First-principles data

Calculations on TaGe2 (P6222) with DFT-r2SCAN yield an electronic density of states near the Fermi level (within about 0.2 eV) of 0.358 states/eV per atom. With DFT-PBE, we obtain for ZrNbN2 (P4/mmm) ([100] axis strained uniaxially by -0.75%) an electronic density of states near the Fermi level (within about 0.2 eV) of 0.461 states/eV per atom, a strain energy per atom of 0.669 meV atom⁻¹ and a uniaxial normal stress (compression negative) of -2.502 GPa. Calculations on Hf2CN (R-3m) with DFT-PBE yield an electronic density of states near the Fermi level (within about 0.2 eV) of 0.228 states/eV per atom and a ⟨vF⟩ of 8.951 10⁵ m/s. Calculations on Mg2Zn (R32) with PW91 yield an electronic density of states near the Fermi level (within about 0.2 eV) of 0.322 states/eV per atom. With WC, we obtain for TaNb3C2N2 (Pmm2) (under biaxial strain of +0.5% in the (001) plane) an electronic density of states near the Fermi level (within about 0.2 eV) of 0.560 states/eV per atom. With DFT-PBEsol, we obtain for RhNi2Fe3 (P3m1) an electronic density of states near the Fermi level (within about 0.2 eV) of 0.914 states/eV per atom, a spin polarisation near the Fermi level of -45.46 % and a maximum spin magnetic moment on a single atom of 2.801 Bohr magnetons. Calculations on CuCd4As3 (P-6m2) (at 6 gigapascals) with PBE+D3(BJ) yield an electronic density of states near the Fermi level (within about 0.2 eV) of 0.335 states/eV per atom. Calculations on Co2PtNiSi4 (Pm) (under biaxial strain of -1% in the (010) plane) with DFT-PBEsol yield an electronic density of states near the Fermi level (within about 0.2 eV) of 0.257 states/eV per atom, a strain energy per atom of 1.402 meV atom⁻¹ and an average in-plane stress (tensile positive) of -2.082 GPa. With DFT-PBE, we obtain for ScMg2TaS6 (Fm-3m) an electronic density of states near the Fermi level (within about 0.2 eV) of 0.378 states/eV per atom. With DFT-PBEsol, we obtain for Sr2Zr2Se3Te3 (Amm2) (fixed Ba2Zr2Se3Te3 cell) an electronic density of states near the Fermi level (within about 0.2 eV) of 0.232 states/eV per atom. With SCAN, we obtain for Pt4GeSi3 (Pm) an electronic density of states near the Fermi level (within about 0.2 eV) of 0.220 states/eV per atom. Calculations on Ag6CSe (P-6m2) with DFT-PBEsol yield an electronic density of states near the Fermi level (within about 0.2 eV) of 0.286 states/eV per atom. Calculations on GaBAsSb (Pmm2) with revPBE (remark: doubtful) yield an electronic density of states near the Fermi level (within about 0.2 eV) of 0.052 states/eV per atom. With DFT-PBEsol, we obtain for Mn3Ag2Cu5 (P4/mmm) (+0.8% biaxial strain in the (001) plane) an electronic density of states near the Fermi level (within about 0.2 eV) of 0.591 states/eV per atom, a spin polarisation near the Fermi level of -52.63 % and a maximum spin magnetic moment on a single atom of 3.420 Bohr magnetons. Calculations on PtCoGeSi (Pmn21) with DFT-r2SCAN yield an electronic density of states near the Fermi level (within about 0.2 eV) of 0.218 states/eV per atom. With DFT-r2SCAN, we obtain for YPt2 (Fd-3m) an electronic density of states near the Fermi level (within about 0.2 eV) of 0.519 states/eV per atom. Calculations on VReS2Te2 (P-6m2) (at 1 gigapascals) with rev-vdW-DF2 yield an electronic density of states near the Fermi level (within about 0.2 eV) of 0.696 states/eV per atom, a spin polarisation near the Fermi level of -19.94 % and a maximum spin magnetic moment on a single atom of 0.720 Bohr magnetons. With DFT (LDA), we obtain for HfZrTi2Si4 (Pmmm) an electronic density of states near the Fermi level (within about 0.2 eV) of 0.527 states/eV per atom. With revTPSS, we obtain for CoNiSi4 (R-3m) (+1.5% uniaxial strain along [0001]) an electronic density of states near the Fermi level (within about 0.2 eV) of 0.179 states/eV per atom. With DFT-PBEsol, we obtain for CaAgO2 (Cmme) (+2.4% uniaxial strain along [001], other dimensions held) an electronic density of states near the Fermi level (within about 0.2 eV) of 0.181 states/eV per atom, a strain energy per atom of 2.935 meV atom⁻¹ and a uniaxial normal stress (compression negative) of 3.357 GPa. Calculations on HfSc3N4 (Pm-3m) with DFT-PBE yield an electronic density of states near the Fermi level (within about 0.2 eV) of 0.149 states/eV per atom. With DFT-PBE, we obtain for Ti4B3C (Pm) (under biaxial strain of +2.4% in the (001) plane) an electronic density of states near the Fermi level (within about 0.2 eV) of 0.501 states/eV per atom, a strain energy per atom of 17.21 meV atom⁻¹ and an average in-plane stress (tensile positive) of 10.80 GPa. When Ca (Fm-3m) is measured, the shear modulus is 7.4 GPa (fcc), the Young's modulus is 20 GPa (fcc), the C11 is 27.8 GPa (inelastic neutron scattering) and the C12 is 18.2 GPa. With RPBE, we obtain for fcc Ca (Fm-3m) an electronic density of states near the Fermi level (within about 0.2 eV) of 1.194 states/eV per atom, a ⟨vF⟩ of 4.563 10⁵ m/s, a G_Hill of 8.91 GPa, a VRH Young's modulus of 23.70 GPa, a single-crystal elastic constant C11 of 26.73 GPa and a single-crystal elastic constant C12 of 21.61 GPa. With r2SCAN+rVV10, we obtain for HfMoSeTe3 (P3m1) an electronic density of states near the Fermi level (within about 0.2 eV) of 0.215 states/eV per atom. Calculations on Cr2VWMn4 (R-3m) (+2.25% biaxial strain in the (0001) plane, other dimensions held) with DFT-PBEsol yield an electronic density of states near the Fermi level (within about 0.2 eV) of 1.407 states/eV per atom, a strain energy per atom of 21.28 meV atom⁻¹ and an average in-plane stress (tensile positive) of 12.83 GPa. With DFT-PBE, we obtain for PbSi3C2Ge2 (P3m1) (at 15 gigapascals) an electronic density of states near the Fermi level (within about 0.2 eV) of 0.199 states/eV per atom. Calculations on L12 AuCu3 (Pm-3m) ([001] axis strained uniaxially by +1%) with DFT-r2SCAN yield an electronic density of states near the Fermi level (within about 0.2 eV) of 0.289 states/eV per atom, a ⟨vF⟩ of 8.980 10⁵ m/s, a strain energy per atom of 0.126 meV atom⁻¹ and a uniaxial normal stress (compression negative) of 0.777 GPa. Calculations on B1 LaAs (under biaxial strain of -2% in the (001) plane) with DFT-r2SCAN (remark: doubtful) yield an electronic density of states near the Fermi level (within about 0.2 eV) of 0.044 states/eV per atom. With RPBE, we obtain for Cu2Te (I41/amd) (remark: doubtful) an electronic density of states near the Fermi level (within about 0.2 eV) of 0.046 states/eV per atom. Calculations on delta-ZrH2 (Fm-3m) with DFT-PBEsol yield an electronic density of states near the Fermi level (within about 0.2 eV) of 0.469 states/eV per atom and a ⟨vF⟩ of 2.560 10⁵ m/s. With DFT-PBEsol, we obtain for MoN (P63/mmc) ([0001] axis strained uniaxially by +0.8%) an electronic density of states near the Fermi level (within about 0.2 eV) of 0.380 states/eV per atom, a strain energy per atom of 1.323 meV atom⁻¹ and a uniaxial normal stress (compression negative) of 5.663 GPa. With DFT-PBE, we obtain for Sn4PbGe3 (Pm) an electronic density of states near the Fermi level (within about 0.2 eV) of 0.101 states/eV per atom.